Computed values

With DFT (PBEsol), we obtain for LiNa$_3$H$_4$Se$_4$ [P1] a lattice parameter a of 6.097 Å, a b-axis length of 6.117 Å, a lattice parameter c of 8.110 Å, a mass per unit volume of 2.447 g/cm^3 and a mean NN distance of 1.926 Å.
With hybrid DFT (HSE06), we obtain for WLa$_6$O$_{12}$ [R-3] a lattice parameter a of 10.28 Å, a lattice parameter c of 9.915 Å, a mass per unit volume of 6.639 g/cm^3 and a mean NN distance of 2.183 Å.
Calculations on MoFr$_2$OI$_5$ [I4mm] (-4.5% uniaxial strain along [110]) with hybrid DFT (HSE06) (remark: not the ground state) yield a lattice parameter a of 8.225 Å, a lattice parameter c of 11.98 Å, a mass per unit volume of 4.895 g/cm^3, a mean NN distance of 2.851 Å, a shortest Fr nearest-neighbour distance of 4.108 Å and a d$_{max}$ from Fr to its first coordination shell of 4.252 Å.
With DFT (r2SCAN), we obtain for RbLiBr2 [Immm] a lattice parameter a of 4.303 Å, a b-axis length of 7.526 Å, a lattice parameter c of 15.58 Å, a mass per unit volume of 3.320 g/cm^3, a mean NN distance of 2.756 Å and a shortest Br nearest-neighbour distance of 2.503 Å.
Calculations on SnCdGePAs [P1] with DFT (r2SCAN) yield a lattice parameter a of 3.904 Å, a b-axis length of 5.086 Å, a lattice parameter c of 6.590 Å, a mass per unit volume of 5.635 g/cm^3, a mean NN distance of 2.507 Å and a mean separation ⟨d⟩ between tin and its 4 closest neighbors of 2.677 Å.
Calculations on tetragonal perovskite potassium metaniobate (-2% uniaxial strain along [001]) with DFT (r2SCAN) yield a lattice parameter a of 3.989 Å, a lattice parameter c of 4.025 Å, a mass per unit volume of 4.667 g/cm^3, a mean NN distance of 2.102 Å, a shortest Nb nearest-neighbour distance of 1.866 Å and a d$_{max}$ from Nb to its first coordination shell of 2.159 Å. Experimentally, unstrained KNbO3 (distorted perovskite, Amm2) has a density of 4.62 g/cm³. Experimentally, unstrained KNbO3 (tetragonal perovskite, P4mm) has a = 3.997 Å.
With DFT (PBEsol), we obtain for K$_2$RbOCl [P4/mbm] a lattice parameter a of 7.053 Å, a lattice parameter c of 5.503 Å, a mass per unit volume of 2.610 g/cm^3 and a mean NN distance of 2.760 Å.
With DFT (PBEsol), we obtain for RbAlIn2I6 [R3] a lattice parameter a of 8.334 Å, a lattice parameter c of 21.24 Å, a mass per unit volume of 4.303 g/cm^3 and a mean NN distance of 2.961 Å.
Calculations on Cd4SSeTe2 [R3m, No. 160] with DFT (r2SCAN) yield a lattice parameter a of 4.441 Å, a lattice parameter c of 43.57 Å, a mass per unit volume of 5.462 g/cm^3 and a mean NN distance of 2.677 Å.
With DFT (r2SCAN), we obtain for ordered Sn$_{0.6}$Si$_{0.3}$Ge$_{0.1}$ [R3m] a lattice parameter a of 4.347 Å, a lattice parameter c of 53.29 Å, a mass per unit volume of 4.965 g/cm^3, a mean NN distance of 2.591 Å, a shortest Sn nearest-neighbour distance of 2.593 Å and a d$_{max}$ from Sn to its first coordination shell of 2.845 Å.
Calculations on Cd$_3$MgSTe$_3$ [P3m1] with hybrid DFT (HSE06) yield a lattice parameter a of 4.492 Å, a lattice parameter c of 14.70 Å, a mass per unit volume of 5.019 g/cm^3 and a mean NN distance of 2.715 Å.
With DFT (r2SCAN), we obtain for SnPdF$_6$ [R-3] (+0.75% biaxial strain in the (0001) plane) (remark: doubtful: two programs disagree under PBEsol) a lattice parameter a of 5.314 Å.
Calculations on InGa7Se6S2 [P3m1] (-1% uniaxial strain along [11-20]) with r²SCAN+D3(BJ) yield a lattice parameter a of 3.739 Å, a lattice parameter c of 32.19 Å, a mass per unit volume of 4.891 g/cm^3, a mean NN distance of 2.440 Å, a shortest Ga nearest-neighbour distance of 2.368 Å and a d$_{max}$ from Ga to its first coordination shell of 2.605 Å.
With DFT (r2SCAN), we obtain for PdCuP2 [P-3m1] a lattice parameter a of 3.652 Å, a lattice parameter c of 5.156 Å, a mass per unit volume of 6.468 g/cm^3, a mean NN distance of 2.460 Å and a mean separation ⟨d⟩ between palladium and its 8 closest neighbors of 2.515 Å.
Calculations on Ni$_2$LaMgAs$_2$ [P-3m1] with DFT (r2SCAN) yield a lattice parameter a of 4.125 Å, a lattice parameter c of 7.053 Å, a mass per unit volume of 6.877 g/cm^3 and a mean NN distance of 2.566 Å.
With DFT (r2SCAN), we obtain for LaPtNiAl [R3m] a lattice parameter a of 4.261 Å, a lattice parameter c of 15.15 Å, a mass per unit volume of 8.778 g/cm^3 and a mean NN distance of 2.641 Å.
With DFT (r2SCAN), we obtain for GeSi3 [P-4m2] (at 2 GPa) a lattice parameter a of 3.857 Å, a lattice parameter c of 5.447 Å, a mass per unit volume of 3.215 g/cm^3, a mean NN distance of 2.353 Å, a shortest Ge nearest-neighbour distance of 2.377 Å and a d$_{max}$ from Ge to its first coordination shell of 2.377 Å.
Calculations on Sn$_3$InRh$_2$ [Fmm2] with DFT (r2SCAN) yield a lattice parameter a of 5.679 Å, a b-axis length of 9.199 Å, a lattice parameter c of 9.035 Å, a mass per unit volume of 9.523 g/cm^3 and a mean NN distance of 2.793 Å.
Calculations on Al$_2$GaLa$_2$Ge [P-6m2] with DFT (r2SCAN) yield a lattice parameter a of 4.319 Å, a lattice parameter c of 8.960 Å, a mass per unit volume of 5.439 g/cm^3, a mean NN distance of 2.779 Å, a shortest Ga nearest-neighbour distance of 2.494 Å and a d$_{max}$ from Ga to its first coordination shell of 2.494 Å.
With DFT (r2SCAN), we obtain for ScIn3GaN5 [R3m] a lattice parameter a of 3.449 Å, a lattice parameter c of 42.25 Å, a mass per unit volume of 6.055 g/cm^3 and a mean NN distance of 2.075 Å.
With DFT (r2SCAN), we obtain for ZrMg [P4/nmm] a lattice parameter a of 3.078 Å, a lattice parameter c of 9.717 Å, a mass per unit volume of 4.168 g/cm^3 and a mean NN distance of 3.078 Å.
Calculations on CaGe [Cmcm] (-1.5% biaxial strain in the (001) plane) with DFT (r2SCAN) yield a lattice parameter a of 4.487 Å, a b-axis length of 10.61 Å, a lattice parameter c of 4.044 Å, a mass per unit volume of 3.888 g/cm^3, a mean NN distance of 2.821 Å and a shortest Ge nearest-neighbour distance of 2.583 Å. Experiment gives CaGe (Cmcm) a = 4.57, b = 10.832, c = 3.998 Å (single crystal, 200 K, single-crystal X-ray diffraction, on the paper's own axes).
Calculations on AgNa$_4$Cl$_5$ [R-3m] with DFT (r2SCAN) yield a lattice parameter a of 3.967 Å, a lattice parameter c of 48.23 Å, a mass per unit volume of 2.857 g/cm^3 and a mean NN distance of 2.796 Å.
Calculations on GeSiC2 [P-4m2] (at 8 GPa) with DFT (r2SCAN) yield a lattice parameter a of 3.120 Å, a lattice parameter c of 4.403 Å, a mass per unit volume of 4.833 g/cm^3, a mean NN distance of 1.892 Å, a shortest Si nearest-neighbour distance of 1.874 Å and a d$_{max}$ from Si to its first coordination shell of 1.874 Å.
With hybrid DFT (HSE06), we obtain for Zn$_2$Cd$_2$S$_3$Se [Cmm2] a lattice parameter a of 8.027 Å, a b-axis length of 8.076 Å, a lattice parameter c of 5.773 Å, a mass per unit volume of 4.710 g/cm^3, a mean NN distance of 2.428 Å and a mean separation ⟨d⟩ between cadmium and its 4 closest neighbors of 2.559 Å.
With r²SCAN+D3(BJ), we obtain for Sn2PtS4Se2 [C2/m] (-0.5% biaxial strain in the (100) plane) a lattice parameter a of 13.14 Å, a b-axis length of 3.666 Å, a lattice parameter c of 8.803 Å, a mass per unit volume of 5.832 g/cm^3, a mean NN distance of 2.483 Å and a shortest S nearest-neighbour distance of 2.388 Å.
Calculations on Al$_4$CuRh$_3$ [P4/mmm] with DFT (r2SCAN) yield a lattice parameter a of 2.962 Å, a lattice parameter c of 11.98 Å, a mass per unit volume of 7.588 g/cm^3 and a mean NN distance of 2.572 Å.
With DFT (PBEsol), we obtain for FeBi2 [I4/mcm] a lattice parameter a of 6.892 Å, a lattice parameter c of 5.605 Å, a mass per unit volume of 11.82 g/cm^3 and a mean NN distance of 2.889 Å.
With DFT (r2SCAN), we obtain for GaAu$_2$BaGe [F222] a lattice parameter a of 6.536 Å, a b-axis length of 6.540 Å, a lattice parameter c of 10.84 Å, a mass per unit volume of 9.656 g/cm^3, a mean NN distance of 2.816 Å and a mean separation ⟨d⟩ between gallium and its 4 closest neighbors of 2.630 Å.
Calculations on Ga$_2$SrS$_2$Se$_2$ [Cccm] with hybrid DFT (HSE06) yield a lattice parameter a of 6.178 Å, a b-axis length of 10.78 Å, a lattice parameter c of 10.81 Å, a mass per unit volume of 4.143 g/cm^3 and a mean NN distance of 2.449 Å.
Calculations on BeHg3S2Se2 [Fmm2] (-2% biaxial strain in the (001) plane) with hybrid DFT (HSE06) yield a lattice parameter a of 7.980 Å, a b-axis length of 8.073 Å, a lattice parameter c of 11.73 Å, a mass per unit volume of 7.320 g/cm^3, a mean NN distance of 2.315 Å and a shortest Be nearest-neighbour distance of 2.099 Å.
With hybrid DFT (HSE06), we obtain for FeRu3Ga12 [Amm2] a lattice parameter a of 6.645 Å, a b-axis length of 9.035 Å, a lattice parameter c of 9.062 Å, a mass per unit volume of 7.298 g/cm^3, a mean NN distance of 2.416 Å and a shortest Ru nearest-neighbour distance of 2.406 Å.